First-principles data

FeNbS2Te2 (P-6m2) | SCAN | total magnetic moment per atom 0.5 μB per atom
bulk Janus 3R-MoSSe | PBE+D3(BJ) (remark: without LO-TO splitting) | top zone-centre optical mode 434 cm-1 [experimental value: MoSSe (Janus 2H-type monolayer, P3m1): highest zone-centre phonon 444 cm⁻¹ (monolayer, 10 K, Raman)]
YSc6InN8 (C2/m) | GGA-PBE | hole effective mass (harmonic mean over directions) 0.392 m_0
AuHgPb8 (C222), biaxial ε∥ = -3%, (010) plane | MACE-MPA-0 (machine-learned potential) | total energy per atom referenced to zero strain 2.701 meV/atom | mean biaxial stress (tension positive) -0.519 GPa